Calculated properties

formula	space group	functional	rigidity modulus [GPa]	tensile modulus [GPa]	experiment
m-lithium manganese dioxide	-	DFT-r2SCAN	69	172	-
BaLa3Te4	Cmmm	r2SCAN+rVV10	26	67	-
PtNb2Zr2	I4/mmm	r2SCAN+rVV10	53	143	-
Mo10Tl3O30	C2/m	DFT-r2SCAN	33	82	-
TbPd2Ge	Pnma	DFT-r2SCAN	45	121	-
IrSnO4	P21/c	DFT-r2SCAN	99	262	-
Ba2Si (dibarium silicide)	Pnma	r2SCAN+rVV10	13	34	-
ZrLa2S5	Pnma	DFT-r2SCAN	40	102	-
rock-salt yttrium monosulphide	-	DFT-r2SCAN	49	126	shear modulus = 48.88 GPa (NaCl type, polycrystal), Young's modulus = 125.5 GPa (single crystal, isotropic average of ultrasonic single-crystal elastic constants)
Pd5Nd2Ge2	P4/mmm	DFT-r2SCAN	43	115	-
MoCu2Br6	R-3	r2SCAN+rVV10	4	12	-
W2Hg2O7	P2/c	DFT-r2SCAN	31	82	-